Computed values

Within PET-MAD-S 1.6 (machine-learned potential), Al2 As5 Ga1 In1 Sb1 [Cm, #8] is found to have an atomic volume of 25 Å³ per atom.
Mg2 Pd1 Pt1 [C2/m, #12] was studied in DFT-PBE, where its atomic volume equals 17 Å³ per atom.
Within PET-OMat-S (machine-learned potential), Co1 Mn2 Pd1 [P4/mmm, #123] is found to have an atomic volume of 13 Å³ per atom.
Within PET-OMat-S (machine-learned potential), In1 La1 [I4/mmm, #139] is found to have an atomic volume of 31 Å³ per atom.
Within DFT-PBEsol, wurtzite GaN [P63mc] is found to have an atomic volume of 11 Å³ per atom. Experiment gives GaN (P63mc) a volume of 11.52 Å³/atom (diffraction).
As1 Bi2 Cl3 Pb2 Sr2 [Cm, #8] was studied in PET-MAD-S 1.6 (machine-learned potential), where its atomic volume equals 32 Å³ per atom.
Within PET-MAD-S 1.6 (machine-learned potential), Ba1 N2 Si1 [Cmce, #64] is found to have an atomic volume of 15 Å³ per atom. Experimentally, it has a volume of 15.09 Å³/atom (150 K, diffraction).
Within DFT-r2SCAN, In4ScAlAs5N [P3m1] is found to have an atomic volume of 25 Å³ per atom.
Ca1 Co2 S4 [Fd-3m, #227] was studied in DFT-PBEsol, where its atomic volume equals 18 Å³ per atom.
Within DFT-PBE, Hf1 O8 Ti2 Zr1 [P1, #1] is found to have an atomic volume of 11 Å³ per atom.
Al3 Fe2 Ni1 [P-3m1, #164] was studied in EAM (force field), where its atomic volume equals 13 Å³ per atom.
N5 Ti4 Zr1 [I4/m, #87] was studied in DFT-PBEsol, where its atomic volume equals 10 Å³ per atom.